ordered Ge₀.₅Si₀.₅O₂ [No. 65], (001) in-plane biaxial strain of +3%; PET-OMAD-S+D3(BJ) (machine-learned potential); volume per atom: 8.9 Å³ per atom
CuAu-type In₀.₅Ga₀.₅P; PBEsol+D3; volume per atom: 22.5 Å³ per atom
FeCo₂Ni [No. 123], +2% uniaxial deformation along [100]; PET-OMat-S (machine-learned potential); volume per atom: 11.1 Å³ per atom
orthorhombic ZnGeN₂; CHGNet 0.3.0 (machine-learned potential); volume per atom: 11.7 Å³ per atom [measured: volume = 11.40 Å³/atom (diffraction)]
ordered Hf₀.₅Zr₀.₅N [No. 38]; GGA-PBEsol; volume per atom: 11.6 Å³ per atom
Ta₃Ti₂V₂C₇ [No. 166], (11-20) in-plane biaxial strain of -0.75%; PET-MAD-S 1.6 (machine-learned potential); volume per atom: 10.1 Å³ per atom
LiZnN [No. 131]; GGA-PBE; volume per atom: 10.1 Å³ per atom [measured: LiZnN (F-43m): volume = 9.67 Å³/atom (diffraction)]
VSSe [No. 187]; PBE+D3(BJ); volume per atom: 17.8 Å³ per atom